First-principles data

We ran PET-OMat-S (machine-learned potential) on Ir3Pt2CoFe2 (#25) (remark: without LO-TO splitting) and found that its highest phonon wavenumber at q = 0 (without LO–TO splitting) is 214 cm^-1.
When GeBiSbTe4 (R3m) (+1% biaxial strain in the (0001) plane) is calculated with GGA-PBEsol (remark: doubtful), the electronic DOS in a window of about ±0.2 eV centered on the Fermi energy is 0.222 states/eV per atom.
When AuCuSn2 (P3m1) is calculated with GGA-PBEsol, the ΔEf is -0.08 eV/atom.
We ran revTPSS on CaCu5-type Ni5La and found that its magnetization M is 0.26 μB per atom.
When Cd2SSe (#156) (-1.5% biaxial strain parallel to (0001)) is calculated with MACE-MPA-0 (machine-learned potential), the elastic strain energy is 3.075 meV atom⁻¹ and the average in-plane normal stress (+ tensile, − compressive) is -1.177 GPa.
We ran MACE-MPA-0 (machine-learned potential) on Sn3GeO8 (#65) and found that its relative energy vs. Immm ordering is -4.345 meV atom⁻¹.
When PtSr2TeO6 (#12) is calculated with GGA-PBEsol (remark: without LO-TO splitting), the highest phonon wavenumber at q = 0 (without LO–TO splitting) is 648 cm^-1.
We ran SevenNet-0 (machine-learned potential) on Ti2HfPb3O9 (#99) (remark: doubtful: it relaxed to a cell whose proportions differ from the given one's by over 8%) and found that its elastic stiffness constant C44 is 34.96 GPa.
When Zn4Mg2Se3Te3 (#156) is calculated with GGA-PBEsol, the electron effective mass m* is 0.13 m_e.
When ilmenite-type NbNaO3 (#148) is calculated with GGA-PBE, the volumetric mass density is 4.083 g/cm³, the mean nearest-neighbor separation is 1.999 angstrom, the lattice constant a is 5.387 angstrom, the unit-cell edge length c is 15.91 angstrom and the shortest distance between niobium and a neighbouring atom is 1.900 angstrom. Experiment gives it a = 5.343, c = 15.649 Å (time-of-flight powder neutron diffraction). Experiment gives NbNaO3 (natroniobite) a density of 4.4 g/cm³ (natural mineral, specific gravity).
We ran PET-OMat-S (machine-learned potential) on RbGeI3 (Pm-3m) and found that its ΔEf is -0.89 eV/atom.
We ran GGA-PBEsol on LiAg2PS4 (I-42m) and found that its ΔEf is -0.45 eV/atom.
When tetragonal BiOI (P4/nmm) (+1.6% biaxial strain in the (001) plane) is calculated with PET-OMAD-S+D3(BJ) (machine-learned potential), the mean atomic volume is 22.8 A^3/atom. Experimentally, unstrained BiOI (P4/nmm) has a volume of 24.16 Å³/atom (diffraction).
We ran MACE-MPA-0 (machine-learned potential) on AlFeBi2O6 (#87) and found that its mean atomic volume is 11.7 A^3/atom.
When BaNiWSnO6 (F-43m) is calculated with GGA-PBEsol (remark: doubtful), the electron effective mass m* is 0.69 m_e.
When GeSiN2O (#4) (+1.5% biaxial strain parallel to (100)) is calculated with r²SCAN, the electron effective mass m* is 0.41 m_e.
When KLaHfSnO6 (P4mm) (+3.6% biaxial strain in the (001) plane) is calculated with GGA-PBEsol, the lattice constant a is 4.210 angstrom, the unit-cell edge length c is 8.019 angstrom, the volumetric mass density is 6.672 g/cm³, the mean nearest-neighbor separation is 2.218 angstrom, the minimum first-shell coordination distance d_min of O is 1.994 angstrom and the longest O–X distance (X = first-shell neighbor) is 2.128 angstrom.
We ran PET-OMat-S (machine-learned potential) on D022 TaAl3 (I4/mmm) and found that its min. optical phonon freq. at Γ (imag. as negative) is 165.9 cm^-1.
When Ni2Tb5Sb (#140) is calculated with GGA-PBE, the ΔEf is -0.53 eV/atom.
When CuCa2O2Cl2 (#139) (shear strain of +3.6% between the [110] and [001] directions) is calculated with r²SCAN, the electronic DOS in a window of about ±0.2 eV centered on the Fermi energy is 0.116 states/eV per atom.
We ran r²SCAN on AlBP2 (#156) and found that its electron effective mass m* is 0.41 m_e.
When ZnCdS2 (#156) is calculated with HSE06@PBE, the calculated minimum direct band gap is 2.270 eV.
When ZnCd2S3 (#119) is calculated with PW91, the Hill-averaged shear modulus GH is 21.05 GPa, the Young's modulus E in the Hill approximation is 56.62 GPa, the elastic stiffness constant C11 is 91.79 GPa, the elastic stiffness constant C12 is 33.83 GPa and the elastic stiffness constant C13 is 53.75 GPa.
We ran PW91 on 2H-GaAs and found that its calculated minimum direct band gap is 0.155 eV. Experimentally, GaAs (zincblende, F-43m) has a band gap of 1.42 eV (298 K).